Compound, Symmetry, Case, Functional, Remark, Result, measured
C₂HfSi, P3m1, -, DFT-PBEsol, -, calculated minimum vertical band gap 1.136 eV, -
ε-Ag3Sn, Pmmn, "(100) surface, 7.2 Å film", vdW-DF-C09, "doubtful: the k-mesh, or the interpolation on it, may be too coarse", D(E) averaged from about 0.2 eV below to about 0.2 eV above E_F 0.293 states/eV per atom, -
FeMnP₂Te₆, R3, "2D form, 2 layers", r2SCAN+rVV10, doubtful, DOS at E_F 0.336 states/eV per atom; spin polarization near E_F 17.02 %; maximum spin magnetic moment on a single atom 3.753 Bohr magnetons, -
indium gallium phosphide (InGa₃P₄), P3m1, "(11-20) surface, 9.9 Å film", HSE06@PBE, -, calculated band gap 2.14 eV, -
sodium nitride (Na₃N), P6/mmm, "(11-20) surface, 8.9 Å film", AM05, -, calculated band gap 0.00 eV, -
intermetallic RhCoAl₂, P4/mmm, -, DFT-PBE, -, C12 128.9 GPa; C13 125.2 GPa; C33 318.6 GPa; C44 122.0 GPa; maximum spin magnetic moment on a single atom 0.322 Bohr magnetons; Poisson's ratio from the Hill-averaged bulk and shear moduli 0.257, -
TiSiO4, Cmmm, "(010) surface, 12.6 Å film", DFT-r2SCAN, -, mean nearest-neighbour distance 1.802 Å; film thickness t from the outermost nuclear positions 11.95 Å; minimum atomic pair distance r_min 1.693 Å, -
CdTl4As4Se, R3m, -, MACE-MPA-0+D3(BJ) (machine-learned potential), -, K_0 49 GPa, -
intermetallic PtNiCu₆, P4/mmm, "Fe-on-Pt substitution (Fe_Pt), 1 in 4", DFT-PBEsol, -, substitution energy 1.34 eV, -
lithium cobalt fluoride (LiCoF₄), P2₁/c, -, DFT-PBE, not the ground state, calculated band gap 0.20 eV, -
(0001) 4H-Ge surface, -, "19.7 Å film, hydrogen-capped", DFT (LDA), -, electron work function 4.38 eV, -
Cu₂SeTe, Pmm2, "2D form, 2 layers", PBE+D3(BJ), -, mean nearest-neighbour distance 2.482 Å; thickness excluding van der Waals radii 10.23 Å; average layer spacing d_avg 6.491 Å, -
TaNbMoCo9, R3m, -, DFT-PBEsol, -, D(E) averaged from about 0.4 eV below to about 0.4 eV above E_F 0.987 states/eV per atom; alloy formation enthalpy from the R3m parent compounds Ta₂MoCo₉ and Nb₂MoCo₉ 0.199 meV per atom, -
double perovskite Cs2AgInBr6, Fm-3m, -, HSEsol, -, calculated occupied-unoccupied gap 1.228 eV, -
Ti2NbN3, P-1, -, DFT-r2SCAN, -, D(E) averaged from about 0.4 eV below to about 0.4 eV above E_F 0.406 states/eV per atom, -
B₂CLuNi₂, I4/mmm, -, DFT-r2SCAN, -, ΔH_f -0.58 eV/atom, -
zinc blende CSi, -, -, PBE0@PBE, -, calculated band gap 2.89 eV, band gap 2.3 eV
ilmenite LiNbO₃, -, "neutral Nb self-interstitial (Nbᵢ), 40-atom cell, from the pure elements", SevenNet-0+D3(BJ) (machine-learned potential), -, E_f 1.02 eV, -
(111) AuCu3-type MgPd₃ surface, -, 6.8 Å film, DFT-PBEsol, -, mean nearest-neighbour distance 2.742 Å; film thickness t from the outermost nuclear positions 4.565 Å; minimum atomic pair distance r_min 2.736 Å, -
tungsten germanide (WGe₂), Immm, under +0.8% of biaxial strain in the (100) plane, DFT-PBE, -, D(E) averaged from about 0.4 eV below to about 0.4 eV above E_F 0.298 states/eV per atom, -
low cristobalite (O₂Si), -, "(001) surface, 8.8 Å film", PBE0@PBE, -, calculated band gap 6.27 eV, bulk O2Si (phase not stated): band gap 9.0 eV (300 K)
intermetallic SrMg₂Bi₂, P-3m1, -, DFT-HSE06, -, calculated band gap 1.12 eV, -
CGeSi₂, Pmn2₁, -, PET-OMat-S (machine-learned potential), -, V/N 15.1 A^3/atom, -
CsCl, Pm-3m, -, DFT (LDA), -, unit cell dimension a 3.968 Å; density ρ 4.476 g/cm^3; mean nearest-neighbour distance 3.436 Å; mean separation ⟨d⟩ between cesium and its 8 closest neighbors 3.436 Å, "a = 4.11 Å (CsCl type, form stable below 445 C), density 3.99 g/cm³ (cubic)"
hafnium zirconium titanium oxide (HfZrTi₂O₈), P2, "neutral Hf antisite on the Ti site (Hf_Ti) (site 1 of 2), 24-atom cell, from the pure elements", DFT-PBEsol, -, E_f -0.76 eV, -
chalcopyrite AgAlS₂, -, -, DFT-PBEsol, -, ΔH_f -0.76 eV/atom, -
GeSi₃Ti₄, Fmmm, -, DFT-r2SCAN, -, D(E) averaged from about 0.4 eV below to about 0.4 eV above E_F 0.561 states/eV per atom, -
(110) intermetallic LiMg₂Pt surface, Fm-3m, 6.8 Å film, DFT-r2SCAN, -, D(E) averaged from about 0.2 eV below to about 0.2 eV above E_F 0.422 states/eV per atom, -
costibite CoSbS, Pmn21, "Ga substituting for Co, 1 in 8", PET-OMat-S (machine-learned potential), -, substitution energy 1.31 eV, -
tungsten molybdenum selenide (WMoSe₄), Pmma, "2D form, 2 layers", DFT (LDA), -, E_vac − E_CBM 4.15 eV, -
(100) intermetallic MnFeNi₂ surface, I-4m2, 3.5 Å film, DFT (LDA), not the ground state, electron work function 4.56 eV, -
(111) Cu3Au-type HfRh₃ surface, -, 9.1 Å film, DFT-PBE, -, surface energy σ 2.10 J m⁻², -